Computed values

Crystal & Space group & Case & Functional & Remark & Calculated Eg [eV] & observed \\
\hline
tetragonal GeSi₃ & I-42d & - & HSE & - & 1.09 & - \\
orthorhombic PtK₂S₂ & Immm & (010) biaxial strain, ε = +3% & HSE & - & 2.32 & - \\
orthorhombic MoV₂O₈ & Cmm2 & - & HSE12 & - & 2.64 & - \\
cubic Cu₄YCa & F-43m & - & DFT-LDA & - & 0.00 & - \\
rhombohedral AlCuTe₂ & R3m & - & rev-vdW-DF2 & - & 0.00 & AlCuTe2 (I-42d): band gap 2.06 eV \\
trigonal ReSSe & P3m1 & - & r²SCAN & - & 0.00 & ReSSe (alloy, P-1): optical gap 1.39 eV (exciton peak in optical absorption) \\
Mg2Cd2HgSeTe4 & Cm & - & HSE & - & 1.61 & - \\
tetragonal Cu₂Ta₂Si₂AsP & P4mm & - & HSE & - & 0.00 & - \\
trigonal V₂HfBaO₈ & P-3m1 & - & DSH & - & 6.38 & - \\
tetragonal In₂ScYN₄ & I-4m2 & (001) biaxial strain, ε = +4.5% & MS0 & - & 1.42 & - \\
Zn3S2Se & R3m & +4.5% biaxial strain in the (0001) plane, other dimensions held & DSH & - & 2.96 & - \\
trigonal HgPdS₂ & P3m1 & lattice fixed to that of PtHgS₂ & GW (G0W0@HSE06) & - & 0.92 & - \\
monoclinic Mg₃PbTeSSe₂ & Cm & - & HSEsol & - & 2.41 & - \\
Ti4NbCo & P4/mmm & +2.25% shear strain between [001] and [100] & HSE & - & 0.00 & - \\
hexagonal KO & P-6m2 & - & HSE & - & 3.65 & - \\
trigonal CaSr₂Se₃ & P-3m1 & - & DD-RSH-CAM & - & 3.54 & - \\
tetragonal Cu₃BS₄ & I-42m & - & r²SCAN & - & 0.00 & - \\
MoIr2CuAl4 & P4mm & - & MS-PBEl & - & 0.00 & - \\
tetragonal AlZn₂AgS₄ & I-42m & - & HSE & - & 3.09 & - \\
cubic InAgMg & F-43m & - & GGA-PBEsol & - & 0.00 & - \\
tetragonal Ti₂Ta₃ & I4/mmm & - & HISS & - & 0.00 & - \\
rhombohedral Al₂NP & R3m & - & LDA (VWN) & - & 0.00 & - \\
monoclinic NiCuGe₃O₈ & Cm & - & HISS & - & 4.70 & - \\
trigonal ZnBaSbH & P3m1 & - & AM05 & - & 1.08 & - \\
rhombohedral InSbO₃ & R3m & - & PBE0 & - & 4.90 & - \\
monoclinic ZrSrSi₂O₇ & C2 & lattice fixed to that of SrZrGe₂O₇ & GGA-PBEsol & - & 4.33 & - \\
tetragonal AuLaCa₂Ba & P4/mmm & - & HSE & - & 0.00 & - \\
rhombohedral GaAlSb₂ & R3m & superlattice with a 2 + 2 repeat & DFT-LDA & - & 0.56 & - \\
tetragonal SnCuLiMgS₄ & I-4 & - & TPSSh & doubtful: the cell isn't fully relaxed & 1.86 & - \\
monoclinic SnGeSTe & Pm & (100) biaxial strain, ε = -1% & rev-vdW-DF2 & - & 0.00 & - \\
rutile HfO2 & P42/mnm & +2% biaxial strain in the (001) plane & HSE & - & 5.47 & unstrained HfO2 (phase not stated): band gap 5.8 eV \\
TaV2N3 & P4/mmm & on the lattice of TaNb2N3 & HSE & - & 0.00 & - \\